DFT results

In₂AsP [#8] / PET-OMat-S (machine-learned potential) / volume 28.0 Å³/atom
HfTiGe₂Si₂ [#22] / DFT (PBEsol) / volume 15.6 Å³/atom
Sn₂SiGeO₈ [#71] / DFT (PBE) / volume 10.8 Å³/atom
zinc-blende SiGe [#216] / DFT (PBEsol) / volume 21.2 Å³/atom
SnGeBi₂Sb₂Te₈ [#12] / PET-MAD-S 1.6 (machine-learned potential) / volume 31.6 Å³/atom
brucite MgH₂O₂ / PBE+D3 / volume 7.9 Å³/atom [experimental value: volume = 8.20 Å³/atom (diffraction)]
SrAlSnH [#156] / PET-OMat-S (machine-learned potential) / volume 22.6 Å³/atom
Al₆SiGe [#187] / MACE-MPA-0 (machine-learned potential) / volume 16.3 Å³/atom
Sc₂O₃ (scandium sesquioxide) [#167] / DFT (r2SCAN) / volume 11.7 Å³/atom [experimental value: Sc2O3 (Ia-3): volume = 11.80 Å³/atom (diffraction)]
Zn₅S₄Se [#44] / DFT (PBEsol) / volume 19.8 Å³/atom
In4AsP3 [P-43m] / r²SCAN+rVV10 / volume 26.1 Å³/atom
InTe [R3m] / PBE+D3 (remark: doubtful) / volume 36.7 Å³/atom [experimental value: InTe (Fm-3m): volume = 29.22 Å³/atom (diffraction)]
CdHgTe2 [P-4m2] / PET-OMAD-S (machine-learned potential) / volume 34.4 Å³/atom
orthorhombic tridymite (SiO2) [C2221] / MACE-MPA-0 (machine-learned potential) / volume 15.8 Å³/atom [experimental value: volume = 15.08 Å³/atom (diffraction)]
La₃YO₆ [#156] / SevenNet-0+D3(BJ) (machine-learned potential) / volume 15.6 Å³/atom
Ta₃B₄ [#71] / DFT (PBE) / volume 10.3 Å³/atom [experimental value: volume = 10.30 Å³/atom (diffraction)]
HfSnGeSi₃N₈ [#6] / PET-OMAD-S (machine-learned potential) / volume 12.6 Å³/atom
FePd [R-3m] / DFT (PBEsol) / volume 13.3 Å³/atom
Pb3SnO4 [Pm] / PET-MAD-S 1.6+D3(BJ) (machine-learned potential) / volume 18.9 Å³/atom
PtCu₂ [#139] / DFT (PBEsol) / volume 12.6 Å³/atom
Ni₄GeSi₃ [#25] / DFT (r2SCAN) / volume 11.8 Å³/atom
SnGe₂SiO₈ [#59] / DFT (r2SCAN) / volume 9.6 Å³/atom
LaYO3 [P3m1] / PET-OMat-S (machine-learned potential) / volume 15.2 Å³/atom
beta-tin-type indium monoantimonide [#119] / MACE-MPA-0 (machine-learned potential) / volume 28.2 Å³/atom [experimental value: InSb (F-43m): volume = 34.12 Å³/atom (diffraction)]
Mn₄CoIr₃Si₄ [#6] / PET-OMat-S (machine-learned potential) / volume 13.5 Å³/atom
Pt (platinum) / DFT (PBEsol) / volume 15.0 Å³/atom [experimental value: volume = 15.08 Å³/atom (diffraction)]
YSc₂InN₄ [#25] / DFT (PBEsol) / volume 12.3 Å³/atom
Zn2SSe [P3m1] / DFT (PBE) / volume 21.8 Å³/atom
CdPSe3 [R-3] / rev-vdW-DF2 / volume 25.0 Å³/atom
Fe₄Ni [#12] / EAM (force field) / volume 11.3 Å³/atom
AgAlS₂ (silver thioaluminate) [#156] / DFT (PBEsol) / volume 17.9 Å³/atom [experimental value: volume = 18.14 Å³/atom (diffraction)]
CsKTl₂O₂ [#2] / DFT (PBEsol) / volume 25.7 Å³/atom